orthorhombic ErNa3Cl6 in No. 70
functional: r2SCAN+rVV10
volume per atom: 25.4 Å³/atom
experiment: ErNa3Cl6 (P21/c): volume = 25.21 Å³/atom (diffraction)

tetragonal Cu2LaSrBaO6 in No. 107, spin polarisation off
functional: r2SCAN
ΔH_f: -2.21 eV/atom

vacancy-ordered double perovskite Cs2SnBr6 in Fm-3m
functional: r2SCAN
ΔH_f: -1.45 eV/atom

(111)-oriented diamond with 66.7% F and 33.3% H surface termination
functional: LDA
remark: counted from the hydrogen-terminated face
additional surface stress: -0.685 N/m